Sc3IrRhCu intermetallic in No. 12; DFT-LDA (remark: doubtful: it includes the strain energy of another functional's geometry); energy of mixing ΔE_mix (reference states: Sc3Ir2Cu and Sc3Rh2Cu, both in space group Cmmm) -3.959 meV atom⁻¹
Ag6ZnGa intermetallic in No. 123, Ge_Ga center, 1 out of 4; DFT (PBEsol); electronic density of states near the Fermi level (within about 0.4 eV) 0.304 states/eV per atom
lithium indium rhodium oxide (LiInRh4O8) in No. 216, neutral F_i center, 28-atom supercell; DFT (r2SCAN); calculated widest gap in the density of states around E_F 0.781 eV; calculated gap between the highest occupied and lowest unoccupied levels 0.000 eV
V5Mo3 intermetallic in No. 123, W_Mo center (site 2 of 2), 1 out of 12; vdW-DF3-opt1; electronic density of states near the Fermi level (within about 0.4 eV) 1.107 states/eV per atom
WO3 in R-3c; DFT (PBEsol); mean atomic volume 14 Å³/atom [measured: WO3 (P21/c): volume 13.24 Å³/atom (diffraction)]
thorium telluride (Th7Te12) in No. 174, neutral Va_Te center (site 3 of 4), in the tellurium-rich limit, using a cell of 38 atoms; hybrid DFT (HSE06) (remark: doubtful: it includes the strain energy of another functional's geometry); E_f 3.2 eV
(11-20) ordered Ba0.5Sr0.5AgZn surface in No. 164, 4.6 Å slab; DFT (r2SCAN); WF 3.3 eV
Ca5Pt2 intermetallic in No. 2, Y_Ca center (10-fold site), 1 out of 20; optB88-vdW; electronic density of states near the Fermi level (within about 0.4 eV) 0.581 states/eV per atom